Calculated properties

CaO6SrZr2 (Cmmm, #65) by DFT-PBE -> computed band gap 3.26 eV
LaScO3 (lanthanum scandate) (P3m1, #156) by DFT (LDA) -> computed band gap 3.56 eV [measured: LaScO3 (Pnma): band gap = 6.0 eV (onset of optical conductivity)]
PbAs2S4 (Pnma), at 3 GPa by mBJ -> computed band gap 1.01 eV
colquiriite LiCAF, +2% biaxial strain in the (0001) plane by GLLB-SC -> computed band gap 13.37 eV [measured: unstrained LiCaAlF6 (P-31c): band gap = 12.65 eV (single crystal, synchrotron VUV reflection and luminescence excitation spectra)]
PbSe4SiZn (I-4, #82) by WC -> computed band gap 1.01 eV
CrHO2 (Pm, #6), +1.2% uniaxial strain along [001] by RPBE -> computed band gap 1.89 eV [measured: CrHO2 (phase not stated): optical gap = 3.0 eV (n-type inner layer of passive film on Cr, pH 8.5 buffer, photocurrent spectroscopy)]
CsMn2P2 (I4/mmm, #139) by DFT-PBE -> computed band gap 0.00 eV
AgNaO4 (P2/m, #10) by DFT-PBEsol -> computed band gap 0.00 eV